Simulation summary

- BaSrTi2O6 (P4/mmm): TASK (remark: doubtful) mh* (harmonic average over directions) 1.038 m0
- Ge2SbGaTe5 (P3m1): r2SCAN (remark: doubtful: it includes the strain energy of another functional's geometry) E_f -0.09 eV per atom
- LuInGa2O6 (P-3m1), on the lattice of ScInGa2O6: PBEsol c44 100.9 GPa, Poisson's ratio (Hill) 0.331, isotropic aggregate VP 6.479 km s⁻¹, speed of sound (shear waves, polycrystal) 3.260 km s⁻¹, θD from elastic constants 485.3 K
- titanium dioxide (P6_222): PBEsol (remark: doubtful) mh* (harmonic average over directions) 1.655 m0 [experimental value: TiO2 (anatase, I41/amd): hole mass 0.8 m_e]
- NbMoN2 (P-3m1): MACE-MPA-0 (machine-learned potential) bulk modulus B0 384 GPa
- orthorhombic dicalcium germanide, -1% biaxial strain in the (001) plane: HSE06@PBE calculated band-gap energy 0.80 eV
- Co2PtSi6 (P-3m1): WC DOS within ~0.2 eV of EF 0.248 states/eV per atom
- Ti5V2C2N5 (R3m), -1.5% biaxial strain in the (0001) plane: PBE atomic volume 9.3 Å3/atom
- Mg5ZnO6 (R3): r2SCAN+D4 atomic volume 11.7 Å3/atom
- SnPt2Se6 (P-3m1), +3% uniaxial strain along [0001]: rev-vdW-DF2 calculated band-gap energy 0.00 eV
- AgCu2Al (Fm-3m): PBEsol bulk modulus B0 138 GPa
- GeScBiTe4 (I-4m2), +2% uniaxial strain along [001]: r2SCAN mean transverse normal strain -0.151 %
- Ge3C (R3m): PET-OMat-S (machine-learned potential) (remark: without LO-TO splitting) highest optical phonon frequency at Γ 594 cm-1
- TaWS2Se2 (P-6m2), at 2 GPa: r2SCAN+rVV10 DOS within ~0.2 eV of EF 0.433 states/eV per atom
- MoW3S2Se6, two-dimensional (2D) nanosheet, +1.5% biaxial strain in its plane: PW91 (remark: doubtful) valence band maximum below the vacuum level 5.26 eV
- GaBP2 (P3m1), +2% biaxial strain in the (0001) plane: SCAN energy difference ΔE with respect to the unstrained lattice 10.00 meV atom⁻¹, average in-plane stress (tensile positive) 4.885 GPa
- C13Si3 (P3m1): PBE DOS within ~0.4 eV of EF 0.077 states/eV per atom
- ordered AlP0.75As0.25 (Amm2): LDA calculated band-gap energy 1.18 eV
- α-quartz SiO2 (P3121), +2.4% biaxial strain in the (0001) plane: revPBE (remark: doubtful) mh* (harmonic average over directions) 3.504 m0
- zinc arsenide (Pn-3m): PBE atomic volume 20.7 Å3/atom [experimental value: volume 19.61 Å³/atom (diffraction)]
- zinc tin nitride (R3m): PBEsol calculated band-gap energy 0.00 eV
- FeB-type titanium monosilicide, -0.8% uniaxial strain along [010]: r2SCAN longest Si bond length in the first coordination shell 2.764 Å, mean transverse normal strain 0.231 %
- In4Te2SeS (P3m1), P3m1 order with 12% unlike pairs: PBE+D3 calculated band-gap energy 0.15 eV
- W2Hf2SeSTe6 (Pm): LDA (remark: doubtful: it includes the strain energy of another functional's geometry) E_f -0.49 eV per atom
- WTiO4 (Cmmm): PBE atomic volume 11.1 Å3/atom
- MoWO5 (Amm2): r2SCAN+rVV10 (remark: doubtful: it includes the strain energy of another functional's geometry) E_f -2.19 eV per atom
- TiMoCo4 (F-43m): WC DOS within ~0.2 eV of EF 1.716 states/eV per atom
- zinc silicon nitride (R-3m): PBE+D3(BJ) calculated minimum direct band gap 3.006 eV
- Zr2InS3 (P-3m1), at 1.5 GPa: revPBE DOS within ~0.2 eV of EF 0.461 states/eV per atom
- rhombohedral perovskite LaNiO3: PBEsol calculated band-gap energy 0.00 eV [experimental value: band gap 0 eV (a metal, no gap)]
- sodium iodide (Fm-3m): PBEsol ρ_calc 3.783 g/cc, mean distance to the closest neighbouring atom 3.204 Å, lattice parameter a 6.408 Å, average distance from the I site to its 6 nearest neighbors 3.204 Å [experimental value: density 3.67 g/cm³ (undoped), a = 6.46 Å (300 K)]
- Mg2CuO3 (Immm): PBE lattice parameter a 3.018 Å, b-axis lattice constant 4.243 Å, cell parameter along the c axis 9.028 Å, ρ_calc 4.601 g/cc, mean distance to the closest neighbouring atom 2.118 Å, distance from magnesium to the closest atom in its first coordination shell 2.116 Å